| formula | space group | case | method | result | lab value |
|---|---|---|---|---|---|
| ordered CuS0.4Se0.2Te0.4 | R3m, no. 160 | - | r2SCAN+D3(BJ)-ATM | electronic density of states near the Fermi level (within about 0.2 eV) 0.722 states/eV per atom | - |
| MoIr3 | P63/mmc, no. 194 | (11-20)-plane biaxial strain: +2.4% | WC | electronic density of states near the Fermi level (within about 0.2 eV) 0.648 states/eV per atom | - |
| BaMg | P4/mmm, no. 123 | - | MS1 | electronic density of states near the Fermi level (within about 0.2 eV) 0.841 states/eV per atom; average vF 5.166 10⁵ m/s | - |
| LaAu5 | P6/mmm, no. 191 | - | vdW-DF3-opt1 | electronic density of states near the Fermi level (within about 0.2 eV) 0.521 states/eV per atom | - |
| Nb3Au2 | I4/mmm, no. 139 | (001)-plane biaxial strain: +2.4% | r2SCAN+rVV10 | electronic density of states near the Fermi level (within about 0.2 eV) 0.631 states/eV per atom | - |
| V5Pb | Cmmm, no. 65 | - | r2SCAN+SOC | electronic density of states near the Fermi level (within about 0.2 eV) 0.862 states/eV per atom | - |
| Heusler FeCo2Ge | Fm-3m, no. 225 | +1.2% strain applied along the [110] axis | HSE06 hybrid DFT | electronic density of states near the Fermi level (within about 0.2 eV) 0.117 states/eV per atom; spin polarization P close to the Fermi level 99.71 %; maximum local spin moment 3.312 Bohr magnetons; energy relative to the unstrained structure 1.361 meV atom⁻¹; uniaxial stress (tension positive) 3.175 GPa | - |
| TiTa7 | P4/mmm, no. 123 | - | vdW-DF3-opt1 | electronic density of states near the Fermi level (within about 0.2 eV) 1.574 states/eV per atom | - |
| MgScPtCu | F-43m, no. 216 | - | r2SCAN meta-GGA | electronic density of states near the Fermi level (within about 0.2 eV) 0.538 states/eV per atom; average vF 6.452 10⁵ m/s; isotropic shear modulus μ (Hill approximation) 42.48 GPa; isotropic Young's modulus in the Voigt–Reuss–Hill (VRH) scheme 113.4 GPa; elastic tensor component C11 147.7 GPa; elastic tensor component C12 98.12 GPa | - |
| PtCuAgSb | F-43m, no. 216 | - | r2SCAN meta-GGA | electronic density of states near the Fermi level (within about 0.2 eV) 0.305 states/eV per atom; average vF 7.233 10⁵ m/s | - |
| SrZrPt2 | P4/mmm, no. 123 | - | GGA-PBEsol | electronic density of states near the Fermi level (within about 0.2 eV) 0.549 states/eV per atom; average vF 4.771 10⁵ m/s; isotropic shear modulus μ (Hill approximation) 38.13 GPa; isotropic Young's modulus in the Voigt–Reuss–Hill (VRH) scheme 101.2 GPa; elastic tensor component C11 151.2 GPa; elastic tensor component C12 86.45 GPa | - |
| RhCu3 | Pmm2, no. 25 | - | revTPSS | electronic density of states near the Fermi level (within about 0.2 eV) 0.687 states/eV per atom | - |
| CoPt2Ni | P4/mmm, no. 123 | - | GGA-PBEsol | electronic density of states near the Fermi level (within about 0.2 eV) 1.257 states/eV per atom; average vF 3.253 10⁵ m/s; spin polarization P close to the Fermi level -62.59 %; maximum local spin moment 1.935 Bohr magnetons | - |
| La2P | Pnnm | - | HSE06 hybrid DFT | electronic density of states near the Fermi level (within about 0.2 eV) 0.977 states/eV per atom; isotropic shear modulus μ (Hill approximation) 19.41 GPa; isotropic Young's modulus in the Voigt–Reuss–Hill (VRH) scheme 49.88 GPa; Voigt-Reuss-Hill Poisson ratio ν_VRH 0.285; longitudinal acoustic velocity (polycrystalline average) 3.549 km s⁻¹; polycrystalline transverse sound velocity 1.947 km s⁻¹ | - |
| NbBS | R-3m, no. 166 | in the unit cell of NbBSe | r2SCAN+D3(BJ) | electronic density of states near the Fermi level (within about 0.2 eV) 0.177 states/eV per atom | - |
| ScPt2In | P4/mmm, no. 123 | - | GGA-PBEsol | electronic density of states near the Fermi level (within about 0.2 eV) 0.432 states/eV per atom; average vF 5.667 10⁵ m/s; isotropic shear modulus μ (Hill approximation) 49.75 GPa; isotropic Young's modulus in the Voigt–Reuss–Hill (VRH) scheme 135.2 GPa; elastic tensor component C11 194.3 GPa; elastic tensor component C12 158.6 GPa | - |
| Ni2P | I4/mcm, no. 140 | P = 8 GPa | DFT-LDA | electronic density of states near the Fermi level (within about 0.2 eV) 0.649 states/eV per atom | - |
| L11 PtPd | - | - | LDA (VWN) | electronic density of states near the Fermi level (within about 0.2 eV) 1.958 states/eV per atom; average vF 3.430 10⁵ m/s | - |
| orthorhombic OsB2 | Pmmn, no. 59 | (001)-plane biaxial strain: -1% | WC | electronic density of states near the Fermi level (within about 0.2 eV) 0.198 states/eV per atom | - |
| ZrNbSiC | P63mc, no. 186 | - | HSE06 hybrid DFT | electronic density of states near the Fermi level (within about 0.2 eV) 0.421 states/eV per atom | - |
| CaNi2As2 | I4/mmm, no. 139 | - | GGA-PBEsol | electronic density of states near the Fermi level (within about 0.2 eV) 0.498 states/eV per atom; direction-averaged Drude plasma frequency 4.769 eV; unscreened plasma energy in the basal plane 4.224 eV; ωp ∥ c 5.705 eV; direction-averaged resistivity scaling figure of merit (ρ0λ) 12.15 10⁻¹⁶ Ω m²; ρλ figure of merit for basal-plane transport 14.66 10⁻¹⁶ Ω m² | plasma energy = 4.34 eV (single crystal, in the basal plane, 300 K, ab-plane reflectance) |
| Ga2AlAsSb2 | P3m1, no. 156 | +2.25% strain applied along the [0001] axis | DFT-LDA | electronic density of states near the Fermi level (within about 0.2 eV) 0.034 states/eV per atom; energy relative to the unstrained structure 4.380 meV atom⁻¹; uniaxial stress (tension positive) 2.401 GPa | - |
| ordered Sn0.6Si0.4 | Imm2, no. 44 | +1% strain applied along the [010] axis | DFT-LDA | electronic density of states near the Fermi level (within about 0.2 eV) 0.073 states/eV per atom | - |
| V2GaC | P63/mmc, no. 194 | +3.6% strain applied along the [11-20] axis | GGA-PBEsol | electronic density of states near the Fermi level (within about 0.2 eV) 0.569 states/eV per atom; energy relative to the unstrained structure 13.45 meV atom⁻¹; uniaxial stress (tension positive) 10.14 GPa | - |